DFT results

Q: What does optB88-vdW give for BaSc2S3 (space group #164)?
A: The wavenumber of the lowest-lying optical phonon at the Brillouin zone centre (negative if imaginary) is 93.60 1/cm.

Task: estimate the PBEsol result for HfGeO4 (space group #141).
Answer: enthalpy of formation -2.72 eV per atom

Task: estimate the HSE06 result for the (11-20) surface of Ag6Al (space group R-3) (11.3 Å film) (remark: doubtful: it includes the strain energy of another functional's geometry).
Answer: specific surface energy 0.95 J/m2

Task: estimate the HSE06 result for Au incorporated on the Hg sublattice (site 3 of 3) in Cd2Hg3Zn2Te7 (space group #1) (on 1 of 6 sublattice sites).
Answer: theoretical largest energy gap near the Fermi level 0.688 eV and theoretical energy separation between the highest filled and lowest empty states 0.000 eV

Task: estimate the r²SCAN result for the (110) surface of Ti3Co2 (space group P4/mmm) (8.3 Å film) (remark: doubtful).
Answer: specific surface energy 2.14 J/m2

Q: What does PET-OMat-S (machine-learned potential) give for the (110) face of V3Cr5 (space group #123) (4.0 Å thin film)?
A: The specific surface energy is 2.96 J/m2.

Q: What does r²SCAN give for the (001) face of GdS2 (space group #14) (3.9 Å thin film)?
A: The specific surface energy is 0.48 J/m2.

Q: What does LDA give for Br incorporated on the Te sublattice in Li8N2Te (space group #109) (on 1 of 4 sublattice sites) (remark: doubtful)?
A: The total spin magnetic moment of the cell is 0.000 Bohr magnetons and the maximum local spin moment is 0.000 Bohr magnetons.

Task: estimate the HSE06 result for the (110) face of MgGa5 (space group #12) (11.0 Å thin film) (remark: doubtful).
Answer: DOS near EF (about ±0.2 eV) 0.307 states/eV per atom

Task: estimate the HSE06 result for the (11-20) face of InGaAlAs3 (space group #156) (6.2 Å thin film).
Answer: mean distance to the closest neighbouring atom 2.472 Å, film thickness (nucleus to nucleus) 4.843 Å and minimum nearest-neighbour distance 2.424 Å

Task: estimate the HSEsol result for TiP2O6F2 (space group P-3) (remark: doubtful).
Answer: electron band mass 1.79 m_e

Task: estimate the r²SCAN result for SrRu2GeAs (space group #107).
Answer: unit cell dimension a 4.253 Å and cell length c 10.62 Å

Q: What does r²SCAN give for Sb incorporated on the Ta sublattice (next to 13 Ta and 1 Te) in a sheet of Ta5Te2 (on 1 of 20 sublattice sites)?
A: The unit cell dimension a is 3.442 Å, the vertical height h between the lowest and highest atoms is 9.546 Å, the average nearest-neighbor distance at the 14-coordinate dopant site is 3.125 Å and the relative change in area per atom is -0.945 %.

Task: estimate the LDA result for the (100) surface of CaNi3Sb2 (space group C2/m) (21.3 Å film) (remark: doubtful: it includes the strain energy of another functional's geometry).
Answer: specific surface energy 1.30 J/m2

Q: What does HSE12s give for TiAlNb2C4 (space group #12)?
A: The DOS near EF (about ±0.2 eV) is 0.158 states/eV per atom.

Q: What does r²SCAN give for neutral antisite vanadium on the Pd sublattice (14-fold site) in V3Pd4 (space group #191) (28-atom supercell)?
A: The DOS near EF (about ±0.4 eV) is 0.873 states/eV per atom.

Task: estimate the r²SCAN result for the (100) face of TiPt8 (space group #139) (12.4 Å thin film).
Answer: E_vac − EF 5.27 eV

Q: What does N12-SX give for the (100) face of KLiZnTe2 (space group #12) (12.0 Å thin film)?
A: The ionization energy is 4.42 eV.

Task: estimate the r²SCAN result for neutral antisite Ta on the Rh sublattice (next to 12 Rh) in TaRh7 (space group #225) (32-atom supercell).
Answer: average displacement of first-nearest-neighbor atoms away from the defect site 0.012 Å and displacement d_max of the most displaced host atom 0.012 Å

Task: estimate the ωB97X result for AgC6F5 (space group #63).
Answer: theoretical largest energy gap near the Fermi level 8.900 eV and theoretical energy separation between the highest filled and lowest empty states 8.900 eV

Task: estimate the r²SCAN result for Ti incorporated on the vanadium sublattice in Ba2V2O5 (space group #123) (on 1 of 8 sublattice sites) (remark: doubtful: the cells may be in different spin or electronic states, so their differences needn't come from the stated change).
Answer: total spin magnetic moment of the cell 13 Bohr magnetons

Task: estimate the r²SCAN result for Zn substituting for Al (site 1 of 5) in Ti3Ru8Al5 (space group I4mm) (1 in 10).
Answer: DOS near EF (about ±0.4 eV) 0.674 states/eV per atom

Task: estimate the SevenNet-l3i5 (machine-learned potential) result for HfTi3Ni4Ga2Bi2 (space group C2).
Answer: isotropic aggregate VS 1.790 km s⁻¹ and Debye temperature ΘD from the average sound velocity 230.7 K

Task: estimate the PBEsol+D3 result for the (11-20) face of MgCu2Se2 (space group #166) (7.8 Å thin film).
Answer: specific surface energy 0.94 J/m2

Q: What does HSE06 give for TlCdSbBr6 (space group P312)?
A: The theoretical lowest direct band-gap energy E_dir is 3.429 eV.

Experimentally, bulk BiTeCl (polar hexagonal layered, P63mc) has a band gap of 0.7 eV (optical spectroscopy).
Task: estimate the HSE06@PBE result for a nanosheet of BiTeCl (space group #186) (thickness 1 layer).
Answer: theoretical lowest direct band-gap energy E_dir 2.470 eV

Task: estimate the vdW-DF result for the (11-20) face of CdInPSe (space group #160) (10.5 Å thin film) (remark: doubtful: it includes the strain energy of another functional's geometry).
Answer: specific surface energy 0.49 J/m2

Q: What does PBEsol give for Cr incorporated on the Fe sublattice (site 1 of 3) in Fe3Co5 (space group #99) (on 1 of 12 sublattice sites) (remark: doubtful)?
A: The substitutional energy is 0.72 eV.

Task: estimate the PBEsol result for a (010) film of Sr2FeTaO6 (about 11 Å thick, with Se for the outermost O).
Answer: total magnetic moment per atom 0.40 μ_B/atom

Q: What does LDA give for Ti3C2N (space group #71)?
A: The theoretical energy gap is 0.00 eV.

Q: What does r²SCAN give for a neutral Te-on-Se antisite in a sheet of W2SeTe3 (36-atom cell)?
A: The vertical height h between the lowest and highest atoms is 4.208 Å, the average displacement of first-nearest-neighbor atoms away from the defect site is -0.007 Å and the displacement d_max of the most displaced host atom is 0.040 Å.

Task: estimate the LDA+U result for Rb2MgMnF6 (space group Fm-3m).
Answer: maximum local spin moment 4.542 Bohr magnetons